PBEsol gives La₂AuP₂O (space group #12) a volume per atom of 20.4 Å^3/atom. PBEsol predicts that anatase HfO₂ has a volume per atom of 13.8 Å^3/atom. Experimentally, HfO2 (P21/c) has a volume of 11.53 Å³/atom (diffraction). EAM (force field) predicts that CoPtCu₅ (space group #8) has a volume per atom of 12.0 Å^3/atom. PBEsol gives KNaAsH (space group #156) a volume per atom of 23.9 Å^3/atom. MEAM (force field) gives Co₅Pt₄ (space group #139) a volume per atom of 13.3 Å^3/atom. PET-OMat-S (machine-learned potential) predicts that Ta5W (space group P4/mmm) has a volume per atom of 17.9 Å^3/atom. PBEsol gives MnAuGa₂ (space group #51) a volume per atom of 15.1 Å^3/atom. r2SCAN predicts that La3In2Ga2 (space group C2/m) has a volume per atom of 28.9 Å^3/atom. PET-OMat-S (machine-learned potential) predicts that Hf₂Au₃ (space group #129) has a volume per atom of 19.0 Å^3/atom. SG4 gives YSc2Hf3Ir6 (space group Immm) a volume per atom of 17.1 Å^3/atom. MACE-MPA-0 (machine-learned potential) predicts that NaBe4P3 (space group C2/m) has a volume per atom of 14.3 Å^3/atom. HSE06 predicts that SrAg₂TeS (space group #63) has a volume per atom of 26.2 Å^3/atom. r2SCAN+rVV10 predicts that HfNiSi (space group #166) has a volume per atom of 16.1 Å^3/atom. PBEsol predicts that Ag₃PtAlGa (space group #6) has a volume per atom of 15.8 Å^3/atom. r2SCAN gives CaRuNiGa₂ (space group #119) a volume per atom of 17.5 Å^3/atom. HSE06+D3(BJ) predicts that Hf4Se5S3 (space group Pm) has a volume per atom of 23.1 Å^3/atom. r2SCAN predicts that CrB-type NdPt has a volume per atom of 23.9 Å^3/atom. In experiments on it, the volume is 23.51 Å³/atom (diffraction). MACE-MPA-0 (machine-learned potential) predicts that Sr3Au2Ga4 (space group C2/m) has a volume per atom of 24.9 Å^3/atom. GAM gives Ba2SiTe4 (space group P21/m) a volume per atom of 40.9 Å^3/atom. PBEsol gives Mg₄ScZn₅ (space group #123) a volume per atom of 17.3 Å^3/atom. PBEsol gives La₃Pt₂Si₄ (space group #12) a volume per atom of 21.5 Å^3/atom. r2SCAN predicts that Cr₂AlC (space group #166) has a volume per atom of 11.2 Å^3/atom. PET-OMat-S (machine-learned potential) gives CePdP (space group #194) a volume per atom of 20.1 Å^3/atom. HSE06 predicts that MoRh₂Cu (space group #139) has a volume per atom of 13.5 Å^3/atom. PET-OMAD-S (machine-learned potential) gives Pb₈S₂Te₅Se (space group #10) a volume per atom of 30.8 Å^3/atom. HSE06 gives ZnSiO₃ (space group #161) a volume per atom of 8.4 Å^3/atom. In experiments on ZnSiO3 (C2/c), the volume is 11.05 Å³/atom (diffraction). r2SCAN predicts that Pt₃Al₂ (space group #194) has a volume per atom of 16.5 Å^3/atom. SCAN gives cubic SrTiO₃ a volume per atom of 12.0 Å^3/atom. When it is measured, the volume is 11.91 Å³/atom (diffraction). PET-OMAD-S (machine-learned potential) predicts that Ag₂HgGeSe₂Te₂ (space group #5) has a volume per atom of 28.5 Å^3/atom. r2SCAN predicts that PtAg₅ (space group #12) has a volume per atom of 16.9 Å^3/atom. optPBE-vdW predicts that Y₃Sc₃RhPb₂ (space group #189) has a volume per atom of 25.7 Å^3/atom. HSE06 predicts that Ga₆P₅As (space group #157) has a volume per atom of 20.8 Å^3/atom.